We ran MS0 on F substituting for S (next to 6 Hf) in HfZrCS [P-6m2] (1 in 8) and found that its near-Fermi-level density of states (DOS, window half-width ≈ 0.4 eV) is 0.274 states/eV per atom.

We ran HSE06 on a V(Mo)^{0} center (next to 6 Mo and 2 Ti) in intermetallic TiMo8 [I4/mmm] (27-atom cell) and found that its near-Fermi-level density of states (DOS, window half-width ≈ 0.4 eV) is 0.535 states/eV per atom.

We ran HSE06 on a (110) slab of zirconium zinc oxide Zr3ZnO [Cmcm] (6.5 Å film) and found that its E_vac − EF is 3.44 eV.

We ran r²SCAN on a neutral Zn vacancy (site 1 of 3) in Sr2CaZn9 [C2/m] (36-atom cell) and found that its near-Fermi-level density of states (DOS, window half-width ≈ 0.4 eV) is 0.445 states/eV per atom.

When a CrB-type VB(100) slab [Cmcm] (4.5 Å film) is calculated with GGA-PBEsol, the near-Fermi-level density of states (DOS, window half-width ≈ 0.2 eV) is 0.938 states/eV per atom.

When the (11-20) surface of CrAlF6 [R-3] (7.4 Å film) is calculated with GGA-PBEsol, the net magnetization is 0.38 Bohr magnetons per atom.

When a Co(Ti) center in tetragonal TiSrO3 (1 in 8) is calculated with HSE06 (remark: doubtful: the run may have ended in a false, metastable or unconverged electronic or spin state), the calculated largest energy gap near the Fermi level is 0.994 eV, the calculated occupied-unoccupied gap is 0.994 eV, the M_tot per cell is 1 μ_B and the maximum local spin moment is 1.111 μ_B. As measured, undoped TiSrO3 (perovskite, I4/mcm) has a band gap of 3.22 eV (single crystal, 8 K, photoluminescence).

When TiNb10 [C2/m] is calculated with MACE-MPA-0 (machine-learned potential), the bulk modulus B is 157 GPa.